Calculated properties

- CdSiP₂ (cadmium silicon diphosphide) (No. 122), (100) in-plane biaxial strain of +2%: LDA cell volume per atom 20.9 Å³/atom
- MgSeTe₄Zn₄ (No. 160): PBEsol (remark: without LO-TO splitting) highest-frequency Γ mode without LO–TO splitting 293 cm⁻¹
- MgMoN2 (P63/mmc), at 3 GPa: TM cell volume per atom 9.5 Å³/atom; vs experimental value: MgMoN2 (P63/mmc) at ambient pressure: volume = 9.68 Å³/atom (298 K, diffraction)
- MnFe2Pt (R-3m): PBEsol (remark: not the ground state) net spin moment 2.16 μB/atom
- Heusler AlCo₂Ti, (001) in-plane biaxial strain of +3.6%: HSE06 (remark: doubtful) calculated band-gap energy 0.00 eV
- CaLaPdZn (No. 216): r2SCAN E_f -0.51 eV per atom
- AsCNaO (No. 148): SevenNet-0 (machine-learned potential) bulk modulus K 20 GPa
- C₂Ta₂Ti (No. 71): HSE06 bulk modulus K 234 GPa